First-principles data

Formula & Space group & Case & observed & Method & Result \\
\hline
ZrSe2 & P-3m1 & interstitial Cd & - & the study of a defect (r²SCAN+rVV10, against HSE06's band edges) & defect formation energy (DFE) with E$_F$ at the center of the band gap, under defect-favoring growth conditions -0.61 eV; midgap interstitial formation energy E$_{form}$ relative to the elemental phase -0.66 eV \\
Ga1 In1 Mg3 O6 (11-26) & No. 160 & - & - & r²SCAN & surface energy σ 1.54 J m-2 \\
Au9 Sr1 Zn2 & No. 141 & - & - & r²SCAN & calculated VBM–CBM gap 0.00 eV \\
Sn7 Zr10 (0001) & No. 162 & - & - & the study of adsorption in HSE06+D4 (starting from r²SCAN's structures) & adsorption energy of hydrogen from HSE06 with the D4 dispersion correction -1.21 eV \\
Cd1 K6 Te4 & No. 186 & - & band gap = 2.51 eV (powder, optical) & HSE & calculated VBM–CBM gap 2.38 eV \\
Co4 Ga1 Y4 (31-1) & No. 12 & - & - & r²SCAN & vacuum work function 3.44 eV \\
Cu8 Ga1 In7 S8 Se8 (10-1) & No. 5 & - & - & r²SCAN & surface energy σ 0.54 J m-2 \\
Ba1 P3 Pt2 (001) & No. 14 & - & - & r²SCAN+rVV10 & surface energy σ 0.98 J m-2 \\